First-principles data

formula & symmetry & system & experiment & method & remark & result \\
\hline
vacancy-ordered double perovskite Cs2TeBr6 & - & - & - & PBEsol+D3(BJ) & - & hole effective mass (harmonic mean over directions) 1.095 m_0 \\
BaPtP & P-6m2 & - & BaPtP (P213): band gap = 0 eV (a metal, no gap) & WC+SOC & - & calculated band gap 0.00 eV \\
Ga2Se2Te & No. 109 & - & - & hybrid DFT (HSE06) & - & calculated band gap 2.62 eV \\
bismuth indium selenide Bi3InSe6 & No. 160 & - & Bi1.5In0.5Se3 (alloy, R-3m): band gap = 0.6 eV (film, optical) & DD-r2SCANH+SOC & doubtful: the k-points may have missed a band edge, or a crossing of bands & calculated band gap 0.43 eV \\
PtCu2Al intermetallic & No. 123 & - & - & PET-OMAD-S (machine-learned potential) & - & VRH shear modulus G 69.20 GPa; isotropic Young's modulus in the Voigt–Reuss–Hill (VRH) scheme 183.2 GPa; elastic stiffness c11 239.8 GPa; elastic stiffness c12 155.2 GPa; elastic stiffness c13 134.6 GPa; elastic stiffness c33 231.0 GPa \\
HfZrSn intermetallic & No. 129 & - & - & BEEF-vdW & - & E_f -0.35 eV/atom \\
ε-InSe & No. 187 & (0001)-plane biaxial strain: +1.2% & - & r2SCAN+D3(BJ) & - & strain along the (0001) plane normal -0.964 % \\
beryllium silver titanium sulfide BeAg2TiS4 & No. 121 & - & - & hybrid DFT (HSE06) & - & lowest zone-center optical phonon frequency (negative if imaginary) 52.51 cm⁻¹ \\